* HfMn6Sn6 (10-11) surface (P6/mmm), 4.1 Å film: PBEsol DOS within ~0.2 eV of EF 0.879 states/eV per atom, near-EF spin polarization 8.67 %, highest spin moment of any atom 3.175 μ_B
* Ag2RhCl6 (R-3), sheet, 2 layers: HSE06+D3(BJ) computed band gap 0.00 eV
* Cu3Sb (Pm-3m): LDA DOS within ~0.4 eV of EF 0.286 states/eV per atom
* Fe2CuAl3, (110) thin film, about 8 Å thick: HSE12s magnetization M 0.88 μB per atom
* Mg2Cd2S3Se (P3m1), point defect Hg_Cd (next to 1 S and 3 Se), 1 in 8: PBEsol energy of substitution 0.82 eV
* KSrNb2O6 (Cmmm), point defect B_O (site 2 of 2), 1 in 18: PBEsol energy of substitution 8.79 eV
* Al3GaSb4O16 (C2): SevenNet-l3i5 (machine-learned potential) ΔH_mix relative to GaSbO4 (Pnc2) and AlSbO4 (Pnc2) 0.479 meV/atom
* Co2PtNi3 (R-3m): r2SCAN DOS within ~0.4 eV of EF 0.988 states/eV per atom, near-EF spin polarization -70.78 %, highest spin moment of any atom 2.061 μ_B
* Cs2AsBr5 (I4mm), neutral Br vacancy (site 2 of 2), 32-atom cell: mBEEF total magnetization of the cell 0.995 μ_B, highest spin moment of any atom 0.428 μ_B
* MgPb3S2Se2 (R-3m), (10-10) surface, 3.6 Å film: r2SCAN conduction band minimum below the vacuum level 4.08 eV
* Nb2CuSi2 (Immm): r2SCAN formation energy from the elements -0.55 eV atom⁻¹
* 3R-WS2, 2D sheet, 1 layer: HSE06+D3(BJ) computed band gap 2.33 eV; vs lab value: WS2 (R3m): optical gap = 2.0 eV (nanostructure, 1 layer, 295 K, photoluminescence)
* OsO2Cl2 (I4/mmm), 2D sheet, 2 layers: HSE06+D3(BJ) (remark: doubtful) DOS within ~0.2 eV of EF 0.358 states/eV per atom, near-EF spin polarization -31.12 %, highest spin moment of any atom 0.470 μ_B
* Rb2NaMgF6 (I4/mmm), point defect Ba_Rb, 1 in 6: MACE-MPA-0 (machine-learned potential) energy of substitution -6.68 eV
* InSbSTe2 (Pm), 2D sheet, 1 layer: PET-MAD-S 1.6+D3(BJ) (machine-learned potential) formation energy from the elements -0.31 eV atom⁻¹
* Ta5B2Ge (I4/mcm), point defect Al_B, 25% Al: HSE06 DOS within ~0.4 eV of EF 0.285 states/eV per atom